r2SCAN+rVV10 run on Th₂LaSb₃Te(021) slab (Cc) (remark: may be polar) finished: γ_surf = 1.09 J/m²
r2SCAN meta-GGA run on MgNiTi4N6 (C2/m) finished: mean atomic volume = 10.2 Å^3/atom
r2SCAN meta-GGA run on Fe₁₀Mo₂Dy(001) slab (Immm) finished: γ_surf = 2.45 J/m²
r2SCAN meta-GGA run on TiB2 (I41/amd) finished: mean atomic volume = 8.4 Å^3/atom; vs lab value: TiB2 (P6/mmm): volume = 8.55 Å³/atom (diffraction)
r2SCAN meta-GGA run on Mn₂YO₄ (R3m) finished: largest atom-resolved magnetic moment = 3.92 μ_B, saturation magnetic polarisation Js = 0.00 T, energy by which FM order is favored over the best competing order = -46.6 meV per magnetic atom
r2SCAN+U run on FeOF (P6̄m2) finished: calculated band gap = 3.00 eV
r2SCAN meta-GGA run on Ge₂TaO₆ (P2₁/c) finished: net magnetization = 0.00 μB per atom
r2SCAN meta-GGA run on Be₁₉Rh₄₀Si₂₁ (I4/m) finished: mean atomic volume = 11.6 Å^3/atom
r2SCAN+U+rVV10 run on Cu₉Si₁₂CO₃₂F₆ (P1̄) finished: mean atomic volume = 12.6 Å^3/atom
r2SCAN meta-GGA run on AlSnF7 (C2221) finished: heat of formation = -3.06 eV atom⁻¹
r2SCAN+U run on Ti₂GeO₃ (C2/m) finished: largest atom-resolved magnetic moment = 0.63 μ_B, saturation magnetic polarisation Js = 0.00 T, magnitude of the spin polarization at the Fermi level = 49 %, energy by which FM order is favored over the best competing order = -68 meV per magnetic atom
r2SCAN meta-GGA run on Re₅W₄Zr₄ (C2/m) finished: G = 90 GPa, modulus of elasticity = 241 GPa